[r²SCAN] ReRu4B5 (space group Amm2): ΔEf = -0.32 eV atom⁻¹
[r²SCAN] KCo2Ge2 (space group I4/mmm): ΔEf = 0.01 eV atom⁻¹
[r2SCAN+rVV10] LuIrS3 (space group Pnma): ΔEf = -1.36 eV atom⁻¹
[r2SCAN+U] uranium(IV) silicate (space group I41/amd): ΔEf = -3.41 eV atom⁻¹; vs observed: formation enthalpy -1970 kJ/mol (powder, 298 K, oxide melt solution calorimetry)
[r²SCAN] Li4Pd2PbSi (space group P-4m2): ΔEf = -0.50 eV atom⁻¹
[r2SCAN+rVV10] Ag2MgO4 (space group P2/m): ΔEf = -0.78 eV atom⁻¹
[PBE] yttrium scandate (space group Pnma): ΔEf = -3.53 eV atom⁻¹
[vdW-DF3-opt2] LiCdI3 (space group P3m1): ΔEf = -0.79 eV atom⁻¹
[r²SCAN] CeCoSi (space group P4/nmm), without spin polarization: ΔEf = -0.55 eV atom⁻¹
[r²SCAN] Ac2HAsO2 (space group P3m1): ΔEf = -2.35 eV atom⁻¹
[r²SCAN] Ag2CuVTe4 (space group P-42m): ΔEf = -0.24 eV atom⁻¹
[r²SCAN] PtAu5In2 (space group Pmm2): ΔEf = -0.18 eV atom⁻¹
[r²SCAN] Li4Mn2(CN2)N2 (space group I4/mmm): ΔEf = -0.64 eV atom⁻¹
[r2SCAN+rVV10] Rb2PdICl5 (space group I4mm): ΔEf = -1.37 eV atom⁻¹
[r²SCAN] Na2RuOsO6 (space group P21/c): ΔEf = -1.43 eV atom⁻¹
[HSE06] Li2LuYO4 (space group P21): ΔEf = -2.99 eV atom⁻¹
[r²SCAN] Tb3BiO6 (space group R3): ΔEf = -3.17 eV atom⁻¹
[r2SCAN+rVV10] NaAs4O6Cl (space group P6/mmm): ΔEf = -1.40 eV atom⁻¹
[r²SCAN] lithium borohydride (space group P63mc): ΔEf = -0.33 eV atom⁻¹; vs observed: LiBH4 (Pnma): formation enthalpy -45 kcal/mol (298 K)
[r²SCAN] Li2HfN2 (space group P-3m1): ΔEf = -1.37 eV atom⁻¹
[r2SCAN+rVV10] Cs5AuP2 (space group P63/mmc): ΔEf = -0.49 eV atom⁻¹
[r²SCAN] tetragonal V2O(PO4): ΔEf = -2.54 eV atom⁻¹
[r2SCAN+rVV10] Fe(OH)Br (space group C2/m): ΔEf = -1.02 eV atom⁻¹
[r2SCAN+rVV10] Cs6Cu3Cl10 (space group P1): ΔEf = -1.74 eV atom⁻¹